DFT results

Formula & Space group & Case & Theory & Remark & Result & observed \\
\hline
wurtzite SiGe & - & (10-10)-oriented surface, 13.5-Å-thick slab passivated with hydrogen & DFT (PBEsol) & - & electron affinity (EA) 3.67 eV & - \\
RhCo4 & I4/m & (110) surface, 4.0 Å film & DFT (PBEsol) & - & work function 4.31 eV & - \\
monoclinic LaYNb$_2$O$_8$ & C2 & neutral $\mathrm{V_{O}}$ (site 2 of 4), 24-site supercell, all Δμ = 0 relative to the elemental phases & DFT (PBE) & doubtful: it includes the strain energy of another functional's geometry & energy of formation 5.55 eV & - \\
coloradoite (HgTe) & - & (110)-oriented surface, film thickness 7.0 Å & HSE06 hybrid DFT & - & computed E$_{gap}$ 1.33 eV & bulk HgTe (zincblende, F-43m): band gap = 0.0 eV (298 K, zero-gap, direct) \\
trigonal Te & P3121 & (10-11) surface, 11.6 Å film & PBE+D3(BJ) & - & work function 5.15 eV & Te (P3121): work function = 4.95 eV \\
orthorhombic WMoO$_6$ & Amm2 & ultrathin sheet, 1-layer-thick film & r2SCAN+rVV10 & - & computed minimum direct energy gap 1.165 eV & - \\
HfZrNb2O8 & Pmm2 & neutral O vacancy (site 4 of 6), 24-atom cell, from the pure elements & DFT (PBE) & doubtful: it includes the strain energy of another functional's geometry & energy of formation 4.24 eV & - \\
beta-Si$_3$N$_4$ & - & neutral $\mathrm{O_{i}}$, supercell of 28 atoms & DFT (PBEsol) & - & computed largest energy gap near the Fermi level 3.661 eV; computed highest occupied to lowest unoccupied eigenvalue gap 3.661 eV & undoped Si3N4 (amorphous): band gap = 5.0 eV (298 K) \\
tetragonal Mg$_4$SnGe & P4/mmm & $\mathrm{Sb_{Ge}}$, site fraction 1/4 & DFT (PBE) & - & computed highest occupied to lowest unoccupied eigenvalue gap 0.000 eV & - \\
NbV$_3$S$_4$Se$_4$ & - & ultrathin sheet & DFT (PBE) & doubtful: the cell and its end members may not have kept one structure & mixing energy relative to isostructural VSSe and NbSSe sheets 3.096 meV/atom & - \\
ScAuGe & P63mc & neutral Ge vacancy, 36-atom cell, from the pure elements & PET-OMAD-S (machine-learned potential) & - & energy of formation 2.17 eV & - \\
B1 LuSe & - & (110)-oriented surface, film thickness 8.0 Å & DFT (PBE) & - & work function 3.34 eV & - \\
hexagonal LiNbO$_2$ & P6$_3$/mmc & (11-20)-oriented surface, film thickness 5.8 Å & DFT (PBEsol) & - & electron affinity (EA) 2.84 eV & - \\
trigonal ZrTiSn$_2$S$_8$ & P3m1 & - & PET-OMat-S+D3(BJ) (machine-learned potential) & - & heat of formation -1.02 eV atom⁻¹ & - \\
orthorhombic In$_2$GaAs$_3$ & Imm2 & (100)-oriented surface, film thickness 8.4 Å & MACE-MPA-0 (machine-learned potential) & - & surface formation energy 0.46 J m-2 & - \\
Cl₃Mg₂PSn & P4/mmm, No. 123 & substitutional S on the P site, 1-in-4 replacement & PW91 & - & average DOS within approximately ±0.4 eV of the Fermi level 0.134 states/eV per atom & - \\
Cr3Si-type Mo$_3$Al & - & neutral $\mathrm{C_{i}}$, supercell size: 32 atoms, chemical potential limit: Mo-rich & vdW-DF-C09 & doubtful: it includes the strain energy of another functional's geometry & energy of formation 2.70 eV & - \\
NbMn & - & (010)-cut slab, ~11 Å thick ({110} of the parent cubic lattice), outermost Mn replaced by V & DFT (PBE) & - & net spin moment 0.11 μ_B/atom & - \\
rhombohedral GaAl$_3$O$_6$ & R3 & neutral $\mathrm{V_{Al}}$ (site 3 of 3), supercell of 40 atoms & DFT (PBEsol) & doubtful & total spin magnetic moment of the cell 3 μ_B; largest local spin magnetic moment μ$_{spin}$ 0.349 μ_B & - \\
MoWP₃As & Cm & V(P)[0] (next to 1 P), vs. pure elements, 36 atoms/cell & PET-OMat-S (machine-learned potential) & - & energy of formation 2.38 eV & - \\
orthorhombic Ge$_2$ScSb$_3$Se$_4$Te$_4$ & C222 & - & DFT (PBE) & - & ρ 5.578 g/cm^3; avg. NN distance r$_{NN}$ 2.870 angstrom; a 8.304 angstrom; lattice parameter b 11.95 angstrom; c 8.290 angstrom; Sc–neighbour distance averaged over the 6 closest atoms 2.837 angstrom & - \\
Sn2GeSi & R3m & neutral Ge vacancy, 28-atom cell, from the pure elements & SCAN & doubtful: it includes the strain energy of another functional's geometry & energy of formation 0.46 eV & - \\
NiMg & Pm-3m & - & DFT (PBEsol) & - & heat of formation -0.10 eV atom⁻¹ & - \\
rock-salt RbH & - & neutral $\mathrm{H_{i}}$, supercell of 32 atoms & DFT (PBEsol) & - & maximum host-atom displacement 1.244 angstrom & - \\
monoclinic YVS$_6$ & Pm & - & PET-OMat-S (machine-learned potential) & doubtful: it includes the strain energy of another functional's geometry & heat of formation -0.82 eV atom⁻¹ & - \\
orthorhombic Ga$_2$ScInN$_4$ & Pmmm & - & RPBE & doubtful: it includes the strain energy of another functional's geometry & heat of formation -0.15 eV atom⁻¹ & - \\
Ge4SeS3 & - & sheet & r2SCAN meta-GGA & doubtful: it includes the strain energy of another functional's geometry & mixing energy relative to isostructural GeSe and GeS sheets 3.411 meV/atom & - \\
rhombohedral TaNbC$_2$ & R-3m & - & optB88-vdW & - & average DOS within approximately ±0.4 eV of the Fermi level 0.342 states/eV per atom & - \\
AlTaO4 & Pbcn & (010) surface, 5.6 Å film & r2SCAN meta-GGA & - & surface formation energy 0.99 J m-2 & - \\
CaCu5-type LaCu5 & P6/mmm & neutral Cu vacancy (6-fold site), 36-atom cell & r2SCAN meta-GGA & - & average nearest-neighbor outward relaxation at the defect site 0.019 angstrom; maximum host-atom displacement 0.176 angstrom & - \\
trigonal Na$_2$TeO$_3$ & P-3 & - & MACE-MPA-0 (machine-learned potential) & - & heat of formation -1.61 eV atom⁻¹ & Na2TeO3 (P21/c): formation enthalpy = -1003 kJ/mol \\
trigonal TiSTe & P3m1 & ultrathin sheet, 1-layer-thick film & DFT (PBEsol) & doubtful & average DOS within approximately ±0.2 eV of the Fermi level 0.406 states/eV per atom & - \\